Calculated properties

| Compound | Symmetry | System | Theory | Remark | Result | experiment |
|---|---|---|---|---|---|---|
| Hf5AlRh4 | P4/mmm | - | BEEF-vdW | - | electronic density of states near the Fermi level (within about 0.2 eV) 0.812 states/eV per atom | - |
| 211 MAX phase Nb2AlC | - | +2.4% uniaxial strain along [11-20] | MS-PBEl | - | electronic density of states near the Fermi level (within about 0.2 eV) 0.387 states/eV per atom | - |
| TiSTe | Aem2 | - | r2SCAN meta-GGA | - | electronic density of states near the Fermi level (within about 0.2 eV) 0.424 states/eV per atom | - |
| WRuCu | I4mm | - | HSE06 hybrid DFT | - | electronic density of states near the Fermi level (within about 0.2 eV) 0.535 states/eV per atom; mean carrier speed at the Fermi energy 3.627 10⁵ m/s | - |
| MgY2Ag | P4/mmm | - | r2SCAN meta-GGA | - | electronic density of states near the Fermi level (within about 0.2 eV) 0.900 states/eV per atom; mean carrier speed at the Fermi energy 3.108 10⁵ m/s | - |
| Ag2CuAl2 | I4/mmm | on the lattice of Ag2CuIn2 | DFT-LDA | - | electronic density of states near the Fermi level (within about 0.2 eV) 0.374 states/eV per atom | - |
| NbMoRuCo | F-43m | -2.4% uniaxial strain along [111] | AM05 | - | electronic density of states near the Fermi level (within about 0.2 eV) 1.482 states/eV per atom; mean carrier speed at the Fermi energy 1.881 10⁵ m/s; spin polarisation in the vicinity of the Fermi level -27.12 %; maximum spin magnetic moment on a single atom 0.412 μB | - |
| Mg3La3NiPd2 | P-62m | - | BLYP | - | electronic density of states near the Fermi level (within about 0.2 eV) 0.791 states/eV per atom | - |
| Ni3Fe | Pmmn | -3% biaxial strain in the (001) plane | DFT-LDA | - | electronic density of states near the Fermi level (within about 0.2 eV) 0.769 states/eV per atom; spin polarisation in the vicinity of the Fermi level -57.11 %; maximum spin magnetic moment on a single atom 2.806 μB | unstrained Ni3Fe (Pm-3m): ordered moment 2.97 μB (for Fe, neutron diffraction) |
| Zn2CrSe4 | P-42m | - | rev-vdW-DF2 | - | electronic density of states near the Fermi level (within about 0.2 eV) 0.345 states/eV per atom; spin polarisation in the vicinity of the Fermi level 100 %; maximum spin magnetic moment on a single atom 2.042 μB | - |
| AuCdGa2 | Cmcm | - | HSE06 hybrid DFT | - | electronic density of states near the Fermi level (within about 0.2 eV) 0.285 states/eV per atom | - |
| Sr2Ga2Bi | Cmmm | +3% biaxial strain in the (001) plane | MS0 | - | electronic density of states near the Fermi level (within about 0.2 eV) 0.582 states/eV per atom | - |
| Heusler TiFe2Ga | - | -0.75% biaxial strain in the (001) plane | r2SCAN meta-GGA | doubtful: the cells may differ in a second way, such as a distortion that only some of them made, so their differences needn't come from the stated change | electronic density of states near the Fermi level (within about 0.2 eV) 0.788 states/eV per atom | - |
| YNi5Al2 | I4/mmm | - | GGA-PBEsol | - | electronic density of states near the Fermi level (within about 0.2 eV) 0.377 states/eV per atom | - |
| YTaGa | P4/nmm | - | BEEF-vdW | - | electronic density of states near the Fermi level (within about 0.2 eV) 0.706 states/eV per atom | - |
| HfZr4Zn | P4/mmm | - | LDA (VWN) | - | electronic density of states near the Fermi level (within about 0.2 eV) 1.337 states/eV per atom | - |
| B2 VRu | - | at 16 GPa | HSE06 hybrid DFT | - | electronic density of states near the Fermi level (within about 0.2 eV) 1.109 states/eV per atom; mean carrier speed at the Fermi energy 4.211 10⁵ m/s | - |
| Ti3Ru2Al | P4/mmm | on the lattice of Ti3Cu2Al | GGA-PBEsol | - | electronic density of states near the Fermi level (within about 0.2 eV) 0.859 states/eV per atom; Hill-averaged shear modulus GH 58.44 GPa; isotropic Young's modulus in the Voigt–Reuss–Hill (VRH) scheme 158.7 GPa; elastic constant C11 369.6 GPa; elastic constant C12 30.89 GPa; elastic constant C13 167.2 GPa | - |
| Co3PtCu2 | Amm2 | - | OFR2 | - | electronic density of states near the Fermi level (within about 0.2 eV) 0.881 states/eV per atom; spin polarisation in the vicinity of the Fermi level -66.58 %; maximum spin magnetic moment on a single atom 1.837 μB | - |
| Zn2In2GaGe | P1 | +1.6% biaxial strain in the (001) plane | HSE06 hybrid DFT | doubtful: this method may have relaxed the cell to another structure than the given one | electronic density of states near the Fermi level (within about 0.2 eV) 0.319 states/eV per atom; total energy per atom referenced to zero strain 2.651 meV atom⁻¹; average in-plane stress (tensile positive) 1.133 GPa | - |
| CsRbBi3 | Fmmm | on the lattice of CsKBi3 | MVS | - | electronic density of states near the Fermi level (within about 0.2 eV) 0.131 states/eV per atom | - |
| SrAg3Al2 | P6/mmm | - | PBEsol+D3(BJ) | - | electronic density of states near the Fermi level (within about 0.2 eV) 0.477 states/eV per atom | - |
| In2Fe2STe3 | P3m1 | - | HLE17 | - | electronic density of states near the Fermi level (within about 0.2 eV) 0.546 states/eV per atom; spin polarisation in the vicinity of the Fermi level 1.53 %; maximum spin magnetic moment on a single atom 3.001 μB | - |
| Ga4AlN2As3 | R3m | at 5 GPa | DFT-LDA | - | electronic density of states near the Fermi level (within about 0.2 eV) 0.065 states/eV per atom | - |